DFT results

| Compound | Symmetry | System | Method | Result | expt. |
|---|---|---|---|---|---|
| tetragonal Ga4PAsSb2 | I-42m, no. 121 | using the In4PAsSb2 cell parameters | DFT (r2SCAN) | mean nearest-neighbour distance 2.684 Å; avg. NN distance at the Ga site (4 neighbors) 2.722 Å | - |
| triclinic C16H4Cl4N4 | P-1, no. 2 | - | rVV10 | volume per atom 12.4 Å³/atom | volume 12.89 Å³/atom (296 K, diffraction) |
| orthorhombic Sr2IrRhZn4 | Amm2, no. 38 | +1.12% shear, axes [001] and [100] | hybrid DFT (HSE06) | calculated bandgap energy 0.00 eV | - |
| rhombohedral KCN | R3m, no. 160 | 5 GPa | TM | directionally averaged hole effective mass (harmonic mean) 3.404 m_e | - |